We ran HSEsol on the (010) surface plane of monoclinic Cu₂GeS₃ [Cc] (t_film = 16.7 Å) and found that its theoretical bandgap energy is 1.48 eV. Experimentally, bulk Cu2GeS3 (Cc) has a band gap of 1.59 eV (exciton photoluminescence). When trigonal ordered In₀.₅Ga₀.₅As₀.₅Sb₀.₅ [P3m1] is calculated with B3LYP, the theoretical bandgap energy is 0.63 eV. We ran PET-OMat-S (machine-learned potential) on cubic titanium aluminum thallium nitride Ti₆AlTlN₂ [Fm-3m] and found that its incompressibility is 148 GPa. When monoclinic ordered Mg₀.₂₅Zn₀.₇₅S₀.₇₅Se₀.₂₅ [Cm] is calculated with TPSS, the theoretical lowest direct bandgap is 2.220 eV. When RuCu4Al10 [R-3m] is calculated with MACE-MPA-0 (machine-learned potential), the elastic stiffness constant C44 is 42.91 GPa. We ran revPBE on tetragonal cadmium indium gallium selenide CdInGaSe₄ [I-4] and found that its elastic stiffness constant C33 is 41.40 GPa, its elastic stiffness constant C44 is 19.94 GPa, its highest zone-center phonon frequency of the computed cell is 229.4 1/cm and its ΔH_mix relative to CdIn₂Se₄ (I-4) and CdGa₂Se₄ (I-4) is -1.330 meV/atom. We ran DFT (PBE) on the (001) surface plane of B20 CoSi (t_film = 8.8 Å) and found that its WF is 4.50 eV. Measurements on CoSi (P213) find a work function of 4.87 eV (polycrystal). When a sheet of PbGeSi6C6Sn2 [Pm] (2 layers) is calculated with DFT (PBEsol), the density of states N(E) averaged over approximately EF ± 0.2 eV is 0.178 states/eV per atom. We ran DFT (LDA) on the (11-20) surface plane of CuPt-type In₀.₅Ga₀.₅P (t_film = 6.0 Å) and found that its electron affinity χ is 5.01 eV. When tetragonal Si₈Ge₃C₅ [I-4m2] is calculated with DFT (PBEsol), the formation energy per atom is 0.26 eV atom⁻¹. When tetragonal ordered Al₀.₅In₀.₅N [P-4m2] is calculated with DFT (PBE), the highest zone-center phonon frequency of the computed cell is 631.9 1/cm. When an atomically thin sheet of ordered W₀.₅Mo₀.₅SeS₀.₅Te₀.₅ is calculated with DFT (r2SCAN) (remark: doubtful), the IP is 5.79 eV. When the (11-20) surface of NiCu2Al [R-3m] (6.5 Å film) is calculated with MACE-MPA-0 (machine-learned potential), the surface energy per unit area is 1.39 J m⁻². We ran DFT (PBEsol) on lutetium at the strontium position in fluorite-type SrCl₂ [Fm-3m] (1 in every 16 substituted) and found that its substitution energy is 3.36 eV. When trigonal Hg₃SeTe₂ [P3m1] is calculated with DFT (LDA), the a is 4.482 Å and the cell parameter along the c axis is 10.96 Å. We ran LDA (VWN) on a (001) film of Hf3C2N (about 14 Å thick, with P for the outermost C) and found that its density of states N(E) averaged over approximately EF ± 0.2 eV is 0.501 states/eV per atom.